At the r²SCAN level, In4NAs2P [P3m1, trigonal] shows a mass per unit volume of 5.574 g cm⁻³, an average nearest-neighbour interatomic distance of 2.439 angstrom, a cell length a of 4.089 angstrom, a lattice parameter c of 13.46 angstrom and a mean distance d_avg of the 4 nearest atoms from the P site of 2.533 angstrom.
At the optB88-vdW level, ZnN6 [P21/c] shows a theoretical energy gap of 3.52 eV.
According to PET-OMat-S (machine-learned potential), AlNiCoMn [F-43m, cubic] has an atomic volume of 11.9 A^3/atom.
At the DSH level, ZrHfS3Se [Pm, monoclinic] (-2% uniaxial strain parallel to [001]) shows a theoretical energy gap of 1.59 eV.
According to HSE, Zn2GeSiN4 [I-4, tetragonal] (under biaxial strain of -1% in the (001) plane) has a theoretical energy gap of 4.10 eV.
According to GGA-PBEsol, scheelite VScO4 (under biaxial strain of -0.75% in the (001) plane) has a theoretical Eg (direct) of 2.408 eV. In the lab, unstrained VScO4 (I41/amd) shows an optical gap of 3.49 eV (77 K, lowest band of the luminescence excitation spectrum).
At the MACE-MPA-0 (machine-learned potential) level, Cu6YSb [P4/mmm, tetragonal] (remark: doubtful: the cell is unstable against strain in DFT) shows an elastic tensor component C44 of 24.34 GPa, a Poisson's ratio νH in the Hill approximation of 0.442, a longitudinal sound velocity vl (polycrystalline) of 3.612 km s⁻¹, a S-wave velocity of the polycrystalline material of 1.166 km s⁻¹ and an elastic Debye temperature θD of 158.8 K.
At the GGA-PBEsol level, Ga2MgSe4 [Fd-3m, cubic] shows a theoretical energy gap of 0.75 eV. Measurements on Ga2MgSe4 (defect chalcopyrite-like, tetragonal, I-4) find a band gap of 2.96 eV (powder, 300 K, UV-Vis-NIR diffuse reflectance).
According to GGA-PBEsol, beta-BeO (under biaxial strain of +3% in the (110) plane) has a static k value of 7.5. In the lab, unstrained BeO (P63mc) shows a static permittivity of 6.7 (ceramic).
According to GGA-PBEsol, CoSc [Pm-3m, cubic] has a net spin moment of 0.00 μB per atom.
According to PET-MAD-S 1.6 (machine-learned potential), BiFrCl6 [R-3, rhombohedral] has an incompressibility of 14 GPa.
According to DFT-LDA, Cd2SrC3N6 [C2/m, monoclinic] (remark: doubtful) has an electron band mass of 0.78 m_e.
At the r2SCAN+D3(BJ)-ATM level, ZnMgCdS3 [Cc, monoclinic] shows a mh* (harmonic average over directions) of 0.496 m_e.
At the DFT-LDA level, SiBr4 [I-42m, tetragonal] (at 2 GPa) shows a theoretical Eg (direct) of 3.643 eV.
At the RPA@r2SCAN level, AlPt2Ti [Fm-3m, cubic] (remark: doubtful: it includes the strain energy of another functional's geometry) shows an E_f of -0.92 eV atom⁻¹.
At the GFN1-xTB (tight binding) level, TiO [P-62m, hexagonal] (under biaxial strain of -2.4% in the (10-10) plane) (remark: without LO-TO splitting) shows an ω_max(Γ) of 497 cm⁻¹.
At the TM level, VZrAs2 [P6_3mc, hexagonal] (remark: not the ground state; doubtful: it includes the strain energy of another functional's geometry) shows an E_f of -0.79 eV atom⁻¹.
According to sX-LDA, AlPdZrLi [F-43m, cubic] has a theoretical Eg (direct) of 0.721 eV.
According to vdW-DF2, Ag2O3 [Fdd2] (-1.5% uniaxial strain along [001]) has a theoretical energy gap of 0.16 eV.
According to r²SCAN, D022 Ni3Mo [I4/mmm, tetragonal] has an elastic Debye temperature θD of 480.5 K.
At the MACE-MPA-0+D3(BJ) (machine-learned potential) level, N [C2221] shows a lowest optical-branch frequency at the BZ center (negative for an imaginary mode) of 39.57 cm⁻¹.
At the HSE06+D3(BJ) level, GeP [C2/m, monoclinic] shows a theoretical energy gap of 0.00 eV.
According to GGA-PBEsol, Pb2AgLiBr6 [R3, rhombohedral] has a lowest optical-branch frequency at the BZ center (negative for an imaginary mode) of 36.40 cm⁻¹, a mean clamped-ion dielectric constant of 5.064, a n∞ (orientational average) of 2.250 and a birefringence n∥ − n⊥ relative to the optic axis of -0.041.
At the r²SCAN level, Be2SeTe [I-42d] (remark: doubtful) shows an electron band mass of 0.34 m_e.